Simulation summary

HSE06+BSE predicts that AgBC4N2P2 [Cmm2] has an exciton binding energy (lowest direct state) of 1.955 eV and a lowest dipole-allowed exciton energy of 2.647 eV. hybrid DFT (HSE06) predicts that BiCdCl6Tl [P312] (remark: without LO-TO splitting) has a maximum zone-center phonon frequency (no LO-TO splitting) of 248 1/cm. hybrid DFT (HSE06) predicts that Ru3Pd3Ge2Si [P-6] has a calculated E_gap of 0.0 eV. r²SCAN+D3(BJ) gives AsCdISr [R-3m] a heat of formation of -1.3 eV/atom. hybrid DFT (HSE06) predicts that O5Ta2 [Pmmn] (biaxial ε∥ = -3%, (001) plane) has a calculated direct gap Eg,dir of 5.026 eV. In experiments on unstrained O5Ta2 (Amm2), the band gap is 4.0 eV (powder, diffuse reflectance). hybrid DFT (HSE06) predicts that ordered BeSn0.5Ge0.5As2 [I-4] (biaxial ε∥ = +2%, (001) plane) has a calculated direct gap Eg,dir of 1.496 eV, a strain energy of 6.942 meV atom⁻¹ and a mean biaxial stress (tension positive) of 2.589 GPa. MS-PBEl gives W2CoIr3 [R-3m] (remark: not the ground state) a density of states N(E) averaged over approximately EF ± 0.2 eV of 1.076 states/eV per atom, a spin polarization near the Fermi level of -32.41 % and a largest atomic spin magnetic moment of 1.334 Bohr magnetons. PET-OMat-S (machine-learned potential) predicts that sphalerite (SZn) (uniaxial strain ∥ [001]: -3%) has an atomic volume of 20 Å³ per atom. Experiment gives unstrained SZn (F-43m) a volume of 20.51 Å³/atom (diffraction).